[mBEEF] ScTaIr2 (Cmmm): density of states within about 0.2 eV of the Fermi level = 0.669 states/eV per atom, mean Fermi velocity = 4.561 10⁵ m/s
[LDA (VWN)] Mg2Cu3Sb (R-3m, no. 166): density of states within about 0.2 eV of the Fermi level = 0.270 states/eV per atom
[WC] Sc2ZrIn (Pmmm) (remark: doubtful: the average over energy may be far from the value at the Fermi level itself, and can even change the other way): density of states within about 0.2 eV of the Fermi level = 1.144 states/eV per atom
[revTPSS] Tl2Au2Se3S (Amm2, no. 38), +2.4% [010] uniaxial strain, lateral dimensions fixed: density of states within about 0.2 eV of the Fermi level = 0.052 states/eV per atom
[DFT-r2SCAN] PdCuZn (I4mm), on the lattice of PdAuZn: density of states within about 0.2 eV of the Fermi level = 0.298 states/eV per atom, mean Fermi velocity = 8.474 10⁵ m/s
[DFT (LDA)] Sc2ZrN3 (Immm, no. 71), uniaxial [010] strain of -1.5%: density of states within about 0.2 eV of the Fermi level = 0.178 states/eV per atom, energy relative to the unstrained cell = 3.993 meV/atom, uniaxial stress, positive in tension = -7.940 GPa
[vdW-DF-cx] W2IrPt (I4/mmm, no. 139): density of states within about 0.2 eV of the Fermi level = 0.597 states/eV per atom, mean Fermi velocity = 5.167 10⁵ m/s
[rSCAN] hcp Al (P63/mmc): density of states within about 0.2 eV of the Fermi level = 0.386 states/eV per atom, mean Fermi velocity = 15.38 10⁵ m/s, Drude plasma energy (mean over directions) = 12.78 eV, Drude plasma energy (in the basal plane) = 12.52 eV, Drude plasma energy (along c) = 13.30 eV, resistivity times mean free path, ρλ (mean over directions) = 4.902 10⁻¹⁶ Ω m²; vs measured: Al (Fm-3m): plasma energy 15.1 eV (Drude plasma energy), plasma energy 14.76 eV (Drude fit to measurements, epsilon infinity taken as 1), plasma energy 15 eV, product of resistivity and mean free path 7.6 10⁻¹⁶ Ω m² (single crystal, by Fuchs' model, residual resistivity against thickness)
[rSCAN] cubic BaFeO3: density of states within about 0.2 eV of the Fermi level = 0.135 states/eV per atom, spin polarisation near the Fermi level = 64.12 %, largest spin moment on one atom = 3.438 μB
[DFT-HSE06] Ni2B (I4/mcm), at 3 GPa: density of states within about 0.2 eV of the Fermi level = 0.371 states/eV per atom
[BEEF-vdW] TaCo2Al (Fm-3m, no. 225): density of states within about 0.2 eV of the Fermi level = 0.269 states/eV per atom, mean Fermi velocity = 3.888 10⁵ m/s, spin polarisation near the Fermi level = 81.37 %, largest spin moment on one atom = 1.037 μB; vs measured: ordered moment 0.75 μB (for Co)
[DFT-PBEsol] Li2AgIn (F-43m, no. 216): density of states within about 0.2 eV of the Fermi level = 0.319 states/eV per atom, mean Fermi velocity = 10.38 10⁵ m/s, Drude plasma energy (mean over directions) = 7.433 eV, resistivity times mean free path, ρλ (mean over directions) = 9.618 10⁻¹⁶ Ω m²